According to LDA, Bi2RuFeO6 (space group Pmm2) (remark: doubtful) has a density of states within about 0.2 eV of the Fermi level of 0.438 states/eV per atom, a spin polarisation near the Fermi level of -57.17 % and a largest spin moment on one atom of 3.425 μB.

According to PBE+U, Y2CoAsO7 (space group Imma) has an energy of formation of -2.72 eV/atom.

At the GGA-PBE level, ramsdellite TiO2 (space group Pnma) shows a mean electron mass of 2.40 m_e. In experiments on TiO2 (anatase, I41/amd), the electron mass is 1 m_e (approximate).

At the r2SCAN+D3(BJ) level, HfZr3O8 (space group P-42m) (remark: without LO-TO splitting) shows a top optical phonon of 724 cm-1.

According to GGA-PBEsol, MgAl2ZrO6 (space group R32) has an energy of formation of -3.09 eV/atom.

At the GGA-PBEsol level, Ag6AsPO8 (space group P23) (pressure: 8 GPa) shows a lattice constant a of 5.904 Å, a density of 7.109 g/cm³, a mean distance to the nearest neighbour of 1.869 Å, a shortest distance from P to its first shell of neighbours of 1.555 Å, a longest distance from P to its first shell of neighbours of 1.555 Å and a change in volume of -6.794 %.

At the GW (G0W0 from PBEsol) level, ordered Si0.625Ge0.375 (space group P-43m) shows a theoretical band gap of 0.88 eV.

At the GFN1-xTB (tight binding) level, ordered Ge0.75Si0.25 (space group P-4m2) (+2% axial strain in the [001] direction) shows a lowest optical phonon at the zone centre (negative if imaginary) of 72.38 cm⁻¹.

According to GGA-PBE, KO4Cl (space group F-43m) (at 3 GPa) has a lattice constant a of 7.294 Å, a density of 2.371 g/cm³, a mean distance to the nearest neighbour of 1.724 Å, a shortest distance from Cl to its first shell of neighbours of 1.460 Å, a longest distance from Cl to its first shell of neighbours of 1.460 Å and a change in volume of -12.67 %. Experiment gives KO4Cl (cubic, F-43m) at ambient pressure a = 7.47 Å (high-temperature phase above 299.5 C) and a density of 2.177 g/cm³ (613 K, X-ray density, X-ray powder diffraction).

At the GGA-PBEsol level, BaSrTa2O6 (space group P4/mmm) (cell parameters taken from BaSrRu2O6) (remark: doubtful) shows a density of states within about 0.2 eV of the Fermi level of 0.222 states/eV per atom.

According to PBEsol+U+D3(BJ)-ATM, ordered Zr0.5Ti0.5O2 (space group Pmmn) has a volume of 10.2 Å³/atom.

According to GGA-PBEsol, Ru3Al4 (space group Cm) (cell parameters taken from Co3Al4) has a density of states within about 0.2 eV of the Fermi level of 0.499 states/eV per atom.

According to revTPSS, Mg3Zn2S3Se2 (space group R3m) has a hole mass (harmonic mean over directions) of 0.450 m_e.

At the GGA-PBE level, InAlN2 (space group Pmn21) (at 6 GPa) shows a volume of 12.6 Å³/atom.

According to r²SCAN, Sr2ScMnO5F (space group Pmmm) (remark: not the ground state) has a largest spin moment on one atom of 2.824 μB.

At the GGA-PBEsol level, GeTiO3 (space group Amm2) (remark: doubtful) shows a mean electron mass of 1.59 m_e.

According to vdW-DF-cx, TiSn3S8 (space group R-3m) (remark: doubtful: it includes the strain energy of another functional's geometry) has an energy of formation of -0.71 eV/atom.

According to r²SCAN, ordered Hf0.75Zr0.25O2 (space group P-4m2) (-2% (100) biaxial strain) has a lattice constant c of 10.17 Å, a density of 9.706 g/cm³, a mean distance to the nearest neighbour of 2.057 Å, a shortest distance from O to its first shell of neighbours of 2.042 Å, a longest distance from O to its first shell of neighbours of 2.089 Å and a strain normal to the (100) plane of 1.604 %.

According to GGA-PBEsol, FeGaO3 (space group R32) has a bulk modulus of 203 GPa. Experimentally, FeGaO3 (R3c) has a bulk modulus of 223 GPa (powder, synchrotron X-ray diffraction in a diamond anvil cell).

According to LDA, HfTiPtSe6 (space group P3m1) (+4.5% (0001) biaxial strain) (remark: doubtful) has a density of states within about 0.2 eV of the Fermi level of 0.312 states/eV per atom.

According to LDA, an atomically thin sheet of FePTe3 (uniaxial strain of +4% in the sheet plane, transverse to the shortest primitive vector, no Poisson relaxation) (remark: doubtful) has a work function of 4.98 eV.

At the PBE+D3 level, LiAsF6 (space group R-3) shows a mean electron mass of 1.28 m_e.

According to GGA-PBEsol, Co2ZnSn (space group P4/mmm) (antiferromagnetic order between adjacent (001) planes) has a lattice constant a of 3.027 Å, a lattice constant c of 5.674 Å, a density of 9.645 g/cm³ and a mean distance to the nearest neighbour of 2.552 Å.

At the PET-OMat-S (machine-learned potential) level, CdMnO2 (space group P3m1) (remark: without LO-TO splitting) shows a top optical phonon of 479 cm-1.

At the PET-OMat-S (machine-learned potential) level, Pt3Pd3GeSi2 (space group P-62m) shows a bulk modulus of 180 GPa.

According to GGA-PBE, TaGeSi (space group I4mm) has a lattice constant a of 3.344 Å, a lattice constant c of 8.385 Å, a density of 9.975 g/cm³, a mean distance to the nearest neighbour of 2.734 Å, a shortest distance from Si to its first shell of neighbours of 2.723 Å and a longest distance from Si to its first shell of neighbours of 2.842 Å.

According to GGA-PBE, GeSi2N4 (space group Pm) (+0.5% uniaxial strain along [010]) has a longest distance from Ge to its first shell of neighbours of 1.866 Å and a mean transverse strain of -0.092 %.

According to PBE+U, Ni5TlF12 (space group Cmmm) has a net moment of 0.09 μB/atom.

According to GGA-PBEsol, TiNb3Li4 (space group Im-3m) (-2% (111) biaxial strain) has a density of states within about 0.2 eV of the Fermi level of 0.521 states/eV per atom, an energy relative to the unstrained cell of 6.515 meV/atom and a mean in-plane stress, positive in tension of -3.501 GPa.

At the r2SCAN+D3(BJ) level, MgSn5O6 (space group P4mm) (+0.75% (001) biaxial strain) shows a lattice constant a of 3.849 Å, a lattice constant c of 14.13 Å, a density of 5.662 g/cm³, a mean distance to the nearest neighbour of 2.162 Å, a shortest distance from Mg to its first shell of neighbours of 1.971 Å and a longest distance from Mg to its first shell of neighbours of 1.971 Å.

At the PBE+D3(BJ) level, Sn2PtSe6 (space group P-3m1) (+2.4% axial strain in the [11-20] direction) shows a volume of 23.5 Å³/atom.

At the GGA-PBE level, double perovskite Cs2AgAsCl6 shows a lattice constant a of 10.56 Å, a density of 3.728 g/cm³, a mean distance to the nearest neighbour of 2.795 Å, a shortest distance from Cs to its first shell of neighbours of 3.736 Å and a longest distance from Cs to its first shell of neighbours of 3.736 Å.